First-principles data

Compound & Space group & Case & Method & Remark & Result & experimental value \\
\hline
HfZrBi & Pnma & substitutional Mg on the Bi site, 1/8 substitution & r²SCAN+SOC & - & average DOS within approximately ±0.4 eV of the Fermi level 0.840 states/eV per atom & - \\
iron monoaluminide & Pm-3m & - & DFT (r2SCAN) & - & average DOS within approximately ±0.4 eV of the Fermi level 1.021 states/eV per atom; spin polarization near EF -79.48 %; maximum local spin moment 0.872 μB & ordered moment = 0 μB (for Fe) \\
Nb2WVS8 & Pmm2 & - & r²SCAN+D3(BJ) & doubtful & spin polarization near EF -28.33 % & - \\
tin disulfide & R-3m & ultrathin sheet, 1 ML & r²SCAN+D3(BJ) & - & cleavage energy Ecl 0.28 J/m² & - \\
Ta4Pt5Zn (101) surface & P4/mmm & 5.6 Å thick film & DFT-PBEsol & - & surface formation energy 2.66 J/m² & - \\
CaCo2B2N & I4/mmm & - & r²SCAN+rVV10 & - & average volume per atom 10.2 Å³ per atom & - \\
ordered Mg0.5Zn0.5O & - & (001)-oriented slab, roughly 12 Å in thickness, a {110} face of the cubic parent, outermost zinc substituted with tin & DFT-PBEsol & - & average distance from each atom to its closest neighbor 2.094 Å; thickness excluding van der Waals radii 11.26 Å; separation between a replacement atom and the closest atom in the rest of the thin film 2.190 Å & - \\
ordered ZnCl1.5Br0.5 & Pmm2 & - & r²SCAN+D3(BJ) & - & length of lattice vector a 3.696 Å; length of lattice vector b 3.741 Å; cell length c 10.80 Å & - \\
MgCd6ZnSe8 & I-4m2 & substitutional Sb on the Se site (next to 3 Cd and 1 Mg), 1/16 substitution & DFT (r2SCAN) & doubtful: the k-mesh, or the interpolation on it, may be too coarse & length of lattice vector a 8.556 Å; cell length c 12.28 Å & - \\
ordered CoGa0.5Al0.5 & - & (110)-oriented slab, roughly 8 Å in thickness, outermost Al sites occupied by Hf & hybrid DFT (HSE06) & - & calculated band gap Eg 0.00 eV & - \\
Ni7GaP2 (100) surface & I4/mmm & 5.4 Å thick film & hybrid DFT (HSE06) & doubtful: it includes the strain energy of another functional's geometry & surface formation energy 1.69 J/m² & - \\
Zn4SnGeO8 & C2/m & neutral O vacancy (next to 1 Sn and 3 Zn), 28-atom cell, from the pure elements & DFT (r2SCAN) & - & E_f 3.97 eV & - \\
Hf5S2Se6Te2 & P3m1 & substitutional As on the Te site (site 1 of 2), 1/6 substitution & HSE12s & - & average DOS within approximately ±0.4 eV of the Fermi level 0.086 states/eV per atom & - \\
Y3Pt2Ni (110) surface & P4/mmm & 12.1 Å thick film & DFT (r2SCAN) & - & average DOS within approximately ±0.2 eV of the Fermi level 0.623 states/eV per atom & - \\
Hf3Zr2N4 & C2/m & - & hybrid DFT (HSE06) & - & calculated band gap Eg 0.00 eV & - \\
Pd4In3 & R-3 & substitutional Sn on the In site, 1/12 substitution & DFT (r2SCAN) & - & average DOS within approximately ±0.4 eV of the Fermi level 0.327 states/eV per atom & - \\